First-principles data

ordered Hg₀.₅Cd₀.₅HfO₃ (R3) / HSE / computed direct band gap 3.59 eV / computed SOC-corrected band gap 3.40 eV / ρ_calc 9.45 g/cm3 / energy above the convex hull of competing phases 76 meV per atom
MgZn3Te4 (I-42m) / HSE / computed direct band gap 2.39 eV [measured: MgZn3Te4 (alloy, F-43m): band gap = 2.4 eV (UV-vis-NIR transmittance)]
Ga3BO6 (Pnma) / HSE / computed direct band gap 5.08 eV
Ba₂In₂O₅ (Ima2) / HSE / computed direct band gap 2.19 eV [measured: optical gap = 2.94 eV (at an unstated temperature, by diffuse reflectance spectroscopy, on a polycrystal)]